| Crystal | Space group | Functional | Remark | Result | lab value |
|---|---|---|---|---|---|
| B20 CoSi | P2₁3, No. 198 | PBEsol, Reuss's bound at 300 K | - | Reuss-averaged bulk modulus at 300 K (PBEsol) 230.4 GPa | bulk modulus = 207 GPa |
| VLaN₃ | P1, No. 1 | DD-r²SCANH with spin-orbit coupling | - | calculated Eg 1.46 eV | - |
| PdSr₂O₃ | Immm, No. 71 | r²SCAN+rVV10 | - | magnetic moment per atom 0.00 μB per atom | - |
| AgCo₄Sc₅ | P4/mmm, No. 123 | DFT-r2SCAN | - | ρ_calc 5.74 g/cc; formation energy ΔEcp relative to the most competing phases 2 meV atom⁻¹; cohesive energy 4.50 eV atom⁻¹; DOS(EF) 0.36 per eV per atom | - |
| AlGe₂Bi | I4̄2d, No. 122 | r²SCAN+rVV10 | - | V/N 27.6 A^3/atom | - |
| AlTi₃O | Pm3̄m, No. 221 | DFT-r2SCAN | the magnetic order is undecided | max. atomic moment 0.28 μ_B; spontaneous magnetization 0.24 T; unsigned degree of spin polarisation at EF 31 %; magnetic energy difference ΔE = E_other − EFM (lowest-energy other order) 2 meV per magnetic atom | - |
| Zr5CoIn3 | P63/mcm | DFT-r2SCAN | the magnetic order is undecided | magnetic moment per atom 0.12 μB per atom | - |
| SnMnTl₂Se₄ | I4̄2m, No. 121 | r²SCAN+rVV10 | - | E_f -0.60 eV atom⁻¹ | - |